First-principles data

| Compound | Symmetry | Case | experiment | Theory | Remark | Result |
|---|---|---|---|---|---|---|
| L10 TiGa | P4/mmm | (110) surface, 9.8 Å film | - | GGA-PBEsol | - | electronic density of states near the Fermi level (within about 0.2 eV) 0.824 states/eV per atom |
| face-centered cubic lithium | - | (001) surface, 15.1 Å thick | - | GGA-PBEsol | - | electronic density of states near the Fermi level (within about 0.2 eV) 0.515 states/eV per atom |
| Hf1 Se2 Te2 Zr1 | #6 | 2D slab, 2-layer stack | - | PBE+D3(BJ) | doubtful: differences from other cells or methods may come from unequal k-meshes, smearings or other settings | electronic density of states near the Fermi level (within about 0.2 eV) 0.200 states/eV per atom |
| fcc nickel | - | - | ordered moment 0.62 μB (for Ni, neutron scattering) | WC | - | electronic density of states near the Fermi level (within about 0.2 eV) 1.627 states/eV per atom; Fermi-surface average of vF 2.903 10⁵ m/s; near-EF spin polarization -78.97 %; largest local spin magnetic moment μ_spin 0.665 Bohr magnetons |
| B1 P1 Ta2 | - | (11-20) thin film, ca. 8 Å thick, in the ordered crystal's own setting, outermost B sites occupied by C | - | r2SCAN+SOC | - | electronic density of states near the Fermi level (within about 0.2 eV) 0.480 states/eV per atom |
| TaWSi4 | - | (010) film, about 8 Å thick ({001} on the underlying tetragonal axes), with Al for the outermost Si | - | LDA (VWN) | doubtful | electronic density of states near the Fermi level (within about 0.2 eV) 0.513 states/eV per atom |
| Ce1 O1 P1 Ru1 | #129 | (100) surface, 8.0 Å thick | - | GGA-PBE | doubtful | electronic density of states near the Fermi level (within about 0.2 eV) 1.407 states/eV per atom |
| N3 Nb1 Ta2 | #189 | (10-10) surface, 4.5 Å thick | - | GGA-PBEsol | - | electronic density of states near the Fermi level (within about 0.2 eV) 0.977 states/eV per atom |
| C2 Mn1 V1 | #187 | (11-20) surface, 6.7 Å thick | - | GGA-PBEsol | doubtful | electronic density of states near the Fermi level (within about 0.2 eV) 0.692 states/eV per atom |
| Ge1 Ni1 Pt1 Si1 | #99 | (110) surface, 9.5 Å thick | - | GGA-PBE | - | electronic density of states near the Fermi level (within about 0.2 eV) 0.262 states/eV per atom |
| Mo1 Rh1 | #187 | - | - | GGA-PBEsol | - | electronic density of states near the Fermi level (within about 0.2 eV) 0.929 states/eV per atom; Fermi-surface average of vF 4.926 10⁵ m/s |
| EuGe2-type CaSi2 | P-3m1 | - | - | GGA-PBE | - | electronic density of states near the Fermi level (within about 0.2 eV) 0.184 states/eV per atom; Fermi-surface average of vF 6.357 10⁵ m/s |
| Ge1 Ni2 Si1 | #26 | (010) surface, 5.7 Å thick | - | GGA-PBE | - | electronic density of states near the Fermi level (within about 0.2 eV) 0.647 states/eV per atom |
| tetragonal iron telluride | - | - | ordered moment 2.3 μB (for Fe, approximate) | rev-vdW-DF2 | - | electronic density of states near the Fermi level (within about 0.2 eV) 0.710 states/eV per atom; Fermi-surface average of vF 2.898 10⁵ m/s; near-EF spin polarization 14.41 %; largest local spin magnetic moment μ_spin 1.972 Bohr magnetons |
| Ge2 Sc1 Si2 V1 | #38 | (010) surface, 3.6 Å thick | - | GGA-PBE | - | electronic density of states near the Fermi level (within about 0.2 eV) 0.863 states/eV per atom |
| Si1 Sn3 | #156 | - | - | GGA-PBE | - | electronic density of states near the Fermi level (within about 0.2 eV) 0.084 states/eV per atom |
| AgCu | P4/nmm | - | - | r²SCAN | - | electronic density of states near the Fermi level (within about 0.2 eV) 0.269 states/eV per atom; Fermi-surface average of vF 11.22 10⁵ m/s |
| TiGeSi | C2/c | - | - | r²SCAN | - | electronic density of states near the Fermi level (within about 0.2 eV) 0.344 states/eV per atom |
| La | - | (10-10) film, about 10 Å thick | - | r2SCAN+rVV10 | - | electronic density of states near the Fermi level (within about 0.2 eV) 1.748 states/eV per atom |
| Nb3 Ta1 | #225 | (110) surface, 4.7 Å thick | - | GGA-PBEsol | - | electronic density of states near the Fermi level (within about 0.2 eV) 1.421 states/eV per atom |
| ZrMoSi | Fmmm | (110) surface, 4.4 Å film | - | GGA-PBE | - | electronic density of states near the Fermi level (within about 0.2 eV) 0.938 states/eV per atom |
| VSi2 | - | (0001) film, about 8 Å thick, with Cr for the outermost V | - | GGA-PBEsol | - | electronic density of states near the Fermi level (within about 0.2 eV) 0.723 states/eV per atom |
| Mo1 Te8 Zr1 | #89 | (100) surface, 6.5 Å thick | - | GGA-PBEsol | - | electronic density of states near the Fermi level (within about 0.2 eV) 0.774 states/eV per atom |
| B2 Co1 Ni3 | #42 | (110) surface, 7.2 Å thick | - | WC | - | electronic density of states near the Fermi level (within about 0.2 eV) 0.891 states/eV per atom; near-EF spin polarization -32.19 %; largest local spin magnetic moment μ_spin 1.050 Bohr magnetons |
| Cu1 Rh2 | #140 | (101) surface, 7.3 Å thick | - | GGA-PBE | - | electronic density of states near the Fermi level (within about 0.2 eV) 1.609 states/eV per atom; largest local spin magnetic moment μ_spin 0.001 Bohr magnetons |
| yttrium nickel borocarbide (YNi2B2C) | #139 | - | - | GGA-PBEsol | - | electronic density of states near the Fermi level (within about 0.2 eV) 0.475 states/eV per atom |
| Fe2 Ni1 | #67 | - | - | GGA-PBEsol | - | electronic density of states near the Fermi level (within about 0.2 eV) 1.048 states/eV per atom; near-EF spin polarization -6.55 %; largest local spin magnetic moment μ_spin 2.460 Bohr magnetons |
| Al2 Co1 Ni2 Ti1 | #38 | - | - | GGA-PBEsol | - | electronic density of states near the Fermi level (within about 0.2 eV) 0.629 states/eV per atom |
| Nb1 S2 Se2 W1 | #8 | - | - | optB88-vdW | - | electronic density of states near the Fermi level (within about 0.2 eV) 0.516 states/eV per atom |
| Ge1 Ni2 Si1 Ti2 | #31 | (100) surface, 7.3 Å thick | - | GGA-PBEsol | - | electronic density of states near the Fermi level (within about 0.2 eV) 1.032 states/eV per atom |
| rutile MoO2 | P42/mnm | - | - | GGA-PBEsol | - | electronic density of states near the Fermi level (within about 0.2 eV) 0.526 states/eV per atom; near-EF spin polarization 31.42 %; largest local spin magnetic moment μ_spin 1.658 Bohr magnetons |
| 1H-CaAlSi | - | (11-20) surface, 8.4 Å thick | - | GGA-PBEsol | - | electronic density of states near the Fermi level (within about 0.2 eV) 0.533 states/eV per atom |